formula & symmetry & method & enthalpy of formation [eV per atom] & observed \\
\hline
Re$_3$AsS$_3$ & R-3 & r2SCAN & -0.4 & - \\
Zr$_4$H & Pm-3m & r2SCAN & -0.1 & - \\
MgSnTeO$_6$ & P312 & r2SCAN & -1.8 & - \\
rosiaite-type CaSb$_2$O$_6$ & - & PBE & -1.8 & - \\
Sc$_2$OsPt & Fm-3m & r2SCAN & -0.9 & - \\
Fe$_{10}$Co$_2$P$_5$ & C2/m & r2SCAN & -0.2 & - \\
RbHgBi & P6$_3$/mmc & r2SCAN & -0.4 & - \\
cubic AlF$_3$ & - & PBE & -3.5 & AlF3 (hexagonal, R-3c): formation enthalpy = -1504.1 kJ/mol, or -3.8972 eV/atom (298 K) \\
UPdAs & P-3m1 & r2SCAN & -0.9 & - \\
HfNiPH & Pnma & PBE & -0.7 & - \\
Ca$_4$Pd$_7$As$_6$ & Im-3m & r2SCAN & -0.8 & - \\
K$_2$BaBr$_6$ & P4/mmm & r2SCAN & -1.7 & - \\
Zr2OSe3 & R-3m & r²SCAN+rVV10 & -2.1 & - \\
TiTaOs2 & P4/mmm & PBE & -0.5 & - \\
LiPdVO$_4$ & Imma & r2SCAN & -1.9 & - \\
LaTiGe$_3$ & P6$_3$/mmc & r2SCAN & -0.8 & - \\
Mn2Cd4Sb2Te3 & P3m1 & r²SCAN+rVV10 & -0.3 & - \\
LiIrIn2 & Fm-3m & PBE & -0.3 & - \\
NiAl2O4 & Imma & PBE & -2.3 & NiAl2O4 (Fd-3m): formation enthalpy = -1915.9 kJ/mol (298 K) \\
Pd(OH)2 & C2 & r2SCAN & -0.8 & Pd(OH)2 (phase not stated): formation enthalpy = -94.4 kcal/mol (298 K, precipitated) \\
CsTaSe$_5$ & P2$_1$ & r²SCAN+rVV10 & -0.8 & - \\
RbReO$_4$ & I4$_1$/a & r²SCAN+rVV10 & -2.1 & formation enthalpy = -256.9 kcal/mol (298 K) \\
B2 YIr & Pm-3m & PBE & -0.8 & formation enthalpy = -132 kJ/mol (powder, direct synthesis calorimetry at 1473 K) \\
Cu$_2$(AsO$_4$)Cl & P2$_1$/m & r2SCAN & -1.0 & - \\
Li2GeO3 & C2/c & LDA & -2.3 & - \\
LiPdPtZn & F-43m & r2SCAN & -0.6 & - \\
CoRh$_2$Zn & P4/mmm & r2SCAN & -0.2 & - \\
Fe$_3$O$_4$ & P4$_1$ & r²SCAN+U & -1.7 & Fe3O4 (Fd-3m): formation enthalpy = -1118.4 kJ/mol \\
CsHgSb & P-6m2 & r²SCAN+rVV10 & -0.5 & - \\
V$_2$MoCl$_7$ & Cc & r²SCAN+U+rVV10 & -1.4 & - \\
La$_2$GeTe & R-3m & r²SCAN+rVV10 & -1.5 & - \\
Fe2NiSi & F-43m & r2SCAN & -0.3 & - \\